Simulation summary

1. Ni-Fe compound NiFe (space group Pm-3m): LDA net magnetic moment μ 1.66 Bohr magnetons per atom [experiment: Fe0.5Ni0.5 (alloy, Fm-3m): saturation moment per atom = 1.65 μB (magnetisation)]
2. Ge2Mg2NSb3 (space group C2): HSE formation energy from the elements -0.13 eV per atom
3. BeCaHSb (space group P3m1): PBEsol+D3(BJ) volume 15.9 Å^3/atom
4. strontium calcium gallium arsenide Sr2CaGa2As4 (space group C2/m): PET-MAD-S 1.6 (machine-learned potential) shear modulus (VRH average) 24.37 GPa, polycrystalline Young's modulus (Hill) 61.92 GPa, Poisson's ratio (Voigt–Reuss–Hill average) 0.270, speed of sound (longitudinal, polycrystalline) 4.026 km/s, aggregate shear-wave velocity V_S 2.259 km/s, θ_D from elastic constants 255.0 K
5. yttrium aluminum nitride Y3AlN (space group Pm-3m): N12 calculated electronic band gap 0.00 eV
6. S3Sb (space group P-1), at the lattice parameters of VS3: HSE06+D3(BJ) near-Fermi-level density of states (DOS, window half-width ≈ 0.4 eV) 0.233 states/eV per atom
7. rutile WO2 (space group P42/mnm), at 3 GPa: LDA near-Fermi-level density of states (DOS, window half-width ≈ 0.2 eV) 0.271 states/eV per atom
8. magnesium lead tin telluride MgPbSnTe3 (space group P3m1): GGA-PBEsol elastic modulus C44 34.26 GPa, Poisson's ratio (Voigt–Reuss–Hill average) 0.278, speed of sound (longitudinal, polycrystalline) 3.443 km/s, aggregate shear-wave velocity V_S 1.908 km/s, θ_D from elastic constants 203.2 K
9. silver bismuth antimonide AgBi2Sb (space group Pmmm): BEEF-vdW formation energy from the elements 0.16 eV per atom
10. NiAgCu5 (space group R3m): SevenNet-l3i5 (machine-learned potential) (remark: without LO-TO splitting) top zone-centre optical mode 265 cm^-1
11. C9H5N (space group P-1), at 1 GPa: r²SCAN+rVV10 (remark: doubtful) m_e* 2.36 m0
12. Y-Co-Ir-Rh compound Y2CoIr2Rh (space group C2/m): HISS calculated electronic band gap 0.00 eV
13. Co-Pd-Ni compound Co4PdNi (space group Amm2): MACE-MPA-0 (machine-learned potential) bulk modulus 190 GPa
14. lead cadmium sulfide Pb3CdS4 (space group Pmn21): r²SCAN formation energy from the elements -0.65 eV per atom
15. Zr-Pd compound ZrPd3 (space group Pm-3m): rev-vdW-DF2 volume 16.1 Å^3/atom [experiment: ZrPd3 (P63/mmc): volume = 15.74 Å³/atom (diffraction)]
16. calcium nickel silicide CaNiSi2 (space group P63/mmc), -1% strain applied along the [0001] axis: r²SCAN length of lattice vector a 3.861 Å, lattice constant c 10.58 Å, mass density 3.765 g/cm3, average nearest-neighbor distance ⟨d_NN⟩ 2.490 Å, shortest Si–neighbor distance in the first coordination shell 2.322 Å, longest Si–X distance (X = first-shell neighbor) 2.581 Å